Sr4Te3Se in Pm-3m, cubic by PBE => average volume per atom 36 Å^3/atom
Bi2RuFeO6 in R3, rhombohedral, ε_[0001] = +1.5%, uniaxial by SevenNet-l3i5 (machine-learned potential) => average volume per atom 13 Å^3/atom
SnGe2SiO8 in Cmmm, orthorhombic, ε_[100] = -0.5%, uniaxial by MACE-MPA-0 (machine-learned potential) => average volume per atom 10 Å^3/atom
Pb5S4Se in I4/mmm, tetragonal, under 4.5 GPa by r2SCAN => average volume per atom 25 Å^3/atom
PbSnSSe in R3m, rhombohedral, ε_biax = -1.6% in the (0001) plane by LAK (remark: doubtful: it relaxed to a cell whose proportions differ from the given one's by over 8%) => average volume per atom 30 Å^3/atom
ZrPtSe4 in P2/m, monoclinic by PBE+D3(BJ) => average volume per atom 22 Å^3/atom
CrMoN2 in P-3m1, trigonal, ε_biax = -1.2% in the (0001) plane by PBE (remark: doubtful) => average volume per atom 9 Å^3/atom
Bi2O2Te (bismuth oxytelluride) in I4/mmm, tetragonal by CHGNet 0.3.0 (machine-learned potential) => average volume per atom 21 Å^3/atom
FeCo3Se8 in R-3 by PET-OMat-S (machine-learned potential) => average volume per atom 17 Å^3/atom
InGa2P3 in P3m1, trigonal by PBE => average volume per atom 23 Å^3/atom
In3GaTeSe3 in Pm, -2.25% biaxial strain in the (001) plane by PBE+D3(BJ) => average volume per atom 29 Å^3/atom
Au2P3 in C2/m, monoclinic, ε_[010] = +0.8%, uniaxial by PET-MAD-S 1.6 (machine-learned potential) => average volume per atom 19 Å^3/atom; vs expt.: unstrained Au2P3 (C2/m): volume 18.77 Å³/atom (diffraction)
MgAlLuO4 in I4mm by PBE => average volume per atom 11 Å^3/atom
Cd2Be2S3Te in P3m1, trigonal by PBE => average volume per atom 22 Å^3/atom
CuInSe2 in P-4m2, +1% biaxial strain in the (001) plane by r2SCAN => average volume per atom 25 Å^3/atom; vs expt.: unstrained CuInSe2 (I-42d): volume 24.24 Å³/atom (diffraction)
Fe5Pt2Ni3 in P4/mmm, tetragonal, ε_biax = +1% in the (001) plane by PET-OMat-S (machine-learned potential) => average volume per atom 12 Å^3/atom